Simulation summary

1T-SnSe2 (P-3m1), -1.2% biaxial strain in the (0001) plane by revPBE+D3(BJ) -> lowest optical phonon frequency at Γ (imaginary shown as negative) 130.2 cm^-1
BaSnN2C2S2Cl2 (Pm), -0.8% biaxial strain in the (001) plane by DFT-PBEsol -> mean atomic volume 21.2 A^3/atom
beta-cristobalite SiO2 (Fd-3m), uniaxial strain ∥ [001]: +3.6%, transverse dimensions constant by DFT-PBEsol -> theoretical lowest direct bandgap 5.257 eV; vs experiment: unstrained SiO2 (P42/mnm): optical gap = 8.75 eV (single crystal, 290 K, optical absorption threshold)
Ag2TeO3 (Pma2) by PBE+D3(BJ) -> harmonic mean of the directional hole effective masses 1.623 mₑ, maximum zone-centre phonon frequency ω_max of the modelled cell 610.7 cm^-1